crystal	theory	remark	result	expt.
zinc monoxide	BLYP	the highest polar mode's	long-wavelength transverse optical (TO) phonon frequency 349 cm⁻¹	zone-centre TO phonon 413 cm⁻¹ (wurtzite, powder, 298 K, E1, Raman)
zinc-blende boron monophosphide	SCAN	-	bulk modulus B 175 GPa	bulk modulus 173 GPa (zinc blende, elastic measurements)